Simulation summary

With r2SCAN+rVV10, we obtain for 1T-PtSe$_2$ in P$\bar{3}$m1 (remark: doubtful: it relaxed to a cell whose proportions differ from the given one's by over 8%) a DOS within ~0.2 eV of E$_F$ of 0.101 states/eV per atom. With PET-OMat-S (machine-learned potential), we obtain for Ge$_3$As$_4$ in P$\bar{4}$3m a polycrystalline longitudinal sound velocity of 3.946 km s⁻¹, a S-wave velocity of the polycrystalline material of 2.354 km s⁻¹ and a Debye temperature from elastic wave velocities of 268.2 K. With DFT-r2SCAN, we obtain for WVO$_4$ in Cmmm a magnetization M of 0.36 μB/atom. With DFT-PBE, we obtain for GaAl$_3$As$_3$Sb in Ima2 (remark: doubtful: it includes the strain energy of another functional's geometry) an enthalpy of formation of -0.36 eV/atom. With DFT-PBE, we obtain for Na$_2$Mn$_2$PAs in P4mm an average volume per atom of 19.0 Å³/atom. Calculations on InCl in I4/mmm with rev-vdW-DF2 yield a hole eff. mass (directional harmonic avg.) of 0.621 m0. With DFT-r2SCAN, we obtain for InAuO in Cmme (at 6 GPa) a lattice parameter a of 6.045 Å, a b-axis length of 8.581 Å, a unit-cell parameter c of 4.187 Å, a density of 10.02 g/cc, an average nearest-neighbor distance ⟨d$_{NN}$⟩ of 2.105 Å and a smallest first-neighbour distance of indium of 2.273 Å. With PET-OMat-S (machine-learned potential), we obtain for IrNi$_7$Si$_4$ in P$\bar{3}$m1 a lowest q = 0 optical phonon frequency ν$_{opt}$ (minus sign if imaginary) of 65.85 cm⁻¹. With DFT-PBE, we obtain for a two-dimensional structure of HfZrSe$_4$ (+2% biaxial strain in its plane) (remark: without LO-TO splitting) a highest Γ-point phonon frequency of 228 cm⁻¹. With EAM (force field), we obtain for Ag in Fm$\bar{3}$m (-2% uniaxial strain along [001]) an average volume per atom of 17.1 Å³/atom. In experiments on unstrained Ag (Fm-3m), the volume is 16.87 Å³/atom (diffraction). With DFT (LDA), we obtain for YSc$_4$InN$_6$ in C2/m (remark: doubtful) an electron band mass of 0.33 m0. With rev-vdW-DF2, we obtain for Ga2NP in P-3m1 (on the lattice of Al2NP) an average nearest-neighbor distance ⟨d$_{NN}$⟩ of 2.224 Å and an average nearest-neighbor distance at the 3-coordinate Ga site of 2.128 Å. With DFT-PBEsol, we obtain for Al$_{13}$Os$_4$ in C2/m an average volume per atom of 15.2 Å³/atom. Calculations on Pb$_3$NbZr$_2$O$_9$ in Cmmm (at 12 GPa) with DFT-r2SCAN yield a lattice parameter a of 5.741 Å, a b-axis length of 17.16 Å, a unit-cell parameter c of 4.040 Å, a density of 8.687 g/cc, an average nearest-neighbor distance ⟨d$_{NN}$⟩ of 2.158 Å and an average nearest-neighbor distance at the 6-coordinate Nb site of 1.985 Å. Calculations on BiNbO4 in P-1 with MACE-MPA-0+D3(BJ) (machine-learned potential) yield an average volume per atom of 13.8 Å³/atom. Experimentally, BiNbO4 (P-1) has a volume of 13.55 Å³/atom (diffraction). Calculations on PbSi7C8 in Pm with DFT-r2SCAN yield a lowest q = 0 optical phonon frequency ν$_{opt}$ (minus sign if imaginary) of 95.54 cm⁻¹, a mean electronic dielectric constant ε$_∞$ of 7.414 and a zero-frequency electronic refractive index (directional average) of 2.723.